According to SOGGA, Cd₄SeS₂Te (Cm) has a theoretical E_gap of 0.22 eV. At the SevenNet-0 (machine-learned potential) level, SbNbO₄ (I4₁/a) shows an atomic volume of 13.3 A^3/atom. Experimentally, SbNbO4 (Pna21) has a volume of 13.47 Å³/atom (diffraction). According to rev-vdW-DF2, Mo₂RhCo (Pmmm) has an electronic DOS in a window of about ±0.2 eV centered on the Fermi energy of 0.648 states/eV per atom and a mean Fermi velocity ⟨vF⟩ of 4.719 10⁵ m/s. According to r2SCAN meta-GGA, cubic Cs₂AgSbBr₆ has a theoretical minimum vertical band gap of 2.214 eV.